Simulation summary

Measurements on unstrained RhNb3 (Pm-3n) find a volume of 16.73 Å³/atom (diffraction). Calculations on RhNb3 (space group Pm-3n) (uniaxial strain ε = -0.5% along [110]) with DFT-HSE06 yield a volume per atom of 16.8 A^3/atom.
Calculations on TiTe4 (space group P4/mcc) with DFT (LDA) yield a N(E) within ~0.2 eV of E_F of 0.249 states/eV per atom.
Calculations on PdTiSi (space group P63mc) with DFT-PBEsol yield a softest optical mode frequency at q = 0 (negative if unstable) of 119.6 cm⁻¹, a phonon-limited basal-plane resistivity at 300 K of 40.16 μΩ cm, an e-ph resistivity at 300 K (I ∥ c) of 79.87 μΩ cm, an electron-phonon coupling strength λ of 0.241 and a conduction-electron mean free path at 300 K of 10.21 nm.
Calculations on Al2GaAs3 (space group P3m1) (+2% equibiaxial strain in (10-10)) with DFT-PBEsol yield a softest optical mode frequency at q = 0 (negative if unstable) of 60.07 cm⁻¹, an orientation-averaged phonon thermal conductivity at 300 K of 34.54 W/mK, a phonon thermal conductivity perpendicular to the c-axis at 300 K of 37.83 W/mK, a c-axis lattice thermal conductivity at 300 K of 27.96 W/mK and an isotopically pure lattice thermal conductivity κ_pure at 300 K, averaged over x, y and z of 34.87 W/mK.
Calculations on Mg2Ca2SeS3 (space group Amm2) with DFT-PBEsol (remark: doubtful) yield an electron effective mass of 0.57 m_e.
With AM05, we obtain for Nb3Cu (space group Pm-3n) a N(E) within ~0.2 eV of E_F of 1.403 states/eV per atom.
With SevenNet-l3i5 (machine-learned potential), we obtain for Cd4Ba2P2SbAs (space group I4mm) a second-order elastic constant C11 of 50.56 GPa, a second-order elastic constant C12 of 23.26 GPa, a second-order elastic constant C13 of 21.19 GPa, a second-order elastic constant C33 of 43.33 GPa and a second-order elastic constant C44 of -0.91 GPa.
Calculations on Zn2CdMgO4 (space group I-4m2) (+3% equibiaxial strain in (001)) with HSE06+BSE yield a n(589 nm) with excitonic effects of 2.223.
With DFT-PBEsol, we obtain for GaScN2 (space group P2/m) (+2.4% equibiaxial strain in (100)) a softest optical mode frequency at q = 0 (negative if unstable) of -73.42 cm⁻¹.
Calculations on calcium ferrate(VI) (CaFeO4) (space group I41/a) with DFT-r2SCAN (remark: doubtful: two programs disagree under PBEsol) yield a formation enthalpy of -1.80 eV per atom.
Calculations on PdSrBr6 (space group R-3) with DFT-PBEsol yield a formation enthalpy of -1.04 eV per atom.
Calculations on PtSeS (space group P2/m) with HSE12s yield a computed energy gap of 0.92 eV.
With DFT-PBEsol, we obtain for Co2Mo (space group Immm) a volume per atom of 11.7 A^3/atom.
Calculations on chalcopyrite copper gallium diselenide (space group I-42d) with PET-OMat-S (machine-learned potential) yield an orientation-averaged phonon thermal conductivity at 300 K of 6.045 W/mK, a phonon thermal conductivity perpendicular to the c-axis at 300 K of 5.924 W/mK, a c-axis lattice thermal conductivity at 300 K of 6.286 W/mK and an isotopically pure lattice thermal conductivity κ_pure at 300 K, averaged over x, y and z of 6.097 W/mK.
Calculations on NiAs-type niobium monosulfide (-1.5% equibiaxial strain in (10-10)) with DFT (LDA) yield a softest optical mode frequency at q = 0 (negative if unstable) of 156.5 cm⁻¹.
With PET-MAD-S 1.6 (machine-learned potential), we obtain for AgCsTe (space group P-6m2) an incompressibility of 26 GPa.
Calculations on SnAuSb2 (space group Cmmm) (external pressure of 2 GPa) with DFT-HSE06 (remark: doubtful) yield a N(E) within ~0.2 eV of E_F of 0.400 states/eV per atom.
Calculations on CrNb6 (space group C2/m) with DFT-PBEsol yield a computed energy gap of 0.00 eV.
Calculations on Y2SeO5 (space group Aem2) with HSE06+D3(BJ) yield a softest optical mode frequency at q = 0 (negative if unstable) of -90.57 cm⁻¹.
When Pt (Fm-3m) is measured, the volume is 15.08 Å³/atom (diffraction). With GFN1-xTB (tight binding), we obtain for platinum (Pt) a volume per atom of 17.3 A^3/atom.
Calculations on CoTaSi (space group F-43m) with PET-OMat-S (machine-learned potential) yield an isotropic shear modulus μ (Hill approximation) of 97.11 GPa, a Young's modulus (Voigt–Reuss–Hill average) of 249.4 GPa, a second-order elastic constant C11 of 329.5 GPa, a second-order elastic constant C12 of 123.8 GPa, a second-order elastic constant C44 of 93.46 GPa and a Poisson's ratio (Voigt–Reuss–Hill average) of 0.284.
In experiments on unstrained BP (F-43m), the band gap is 2.0 eV (300 K). With DFT-HSE06, we obtain for zinc-blende BP (space group F-43m) (+1.5% shear strain between [001] and [110]) a computed energy gap of 1.94 eV.
With DFT (LDA), we obtain for Bi2SrO4 (space group R-3m) a computed energy gap of 2.25 eV.
With GAM, we obtain for Al3Cu2Ca (space group P6/mmm) a N(E) within ~0.2 eV of E_F of 0.255 states/eV per atom.